At the HSE06 level, AlGa₃In₂P₂As₄ (P1) shows a theoretical band gap Eg of 1.4 eV.

According to HSE06, MoV₂TaS₆ (R3) (5 GPa) has a theoretical band gap Eg of 0.0 eV.

At the HSE06 level, Al₂InScN₄ (P-4m2) (biaxially strained by +1.2% in the (100) plane) shows a theoretical band gap Eg of 2.9 eV.

In experiments on unstrained Co2LaB2 (I4/mmm), the band gap is 0 eV (metallic, no gap). At the MS2 level, Co₂LaB₂ (I4/mmm) (biaxially strained by -2% in the (001) plane) shows a theoretical band gap Eg of 0.0 eV.

According to HISS+SOC, SrBa₂NP (P4/mmm) has a theoretical band gap Eg of 0.8 eV.

At the HSE06 level, HgMgTe₂ (P3m1) shows a theoretical band gap Eg of 0.9 eV.

At the PBEsol+DMFT level, Cu₄FeS₄ (I-42m) shows a theoretical band gap Eg of 0.0 eV.

As measured, BaTa2O6 (orthorhombic) has a band gap of 4.1 eV. According to N12-SX, BaTa2O6 (P-31m) has a theoretical band gap Eg of 6.1 eV.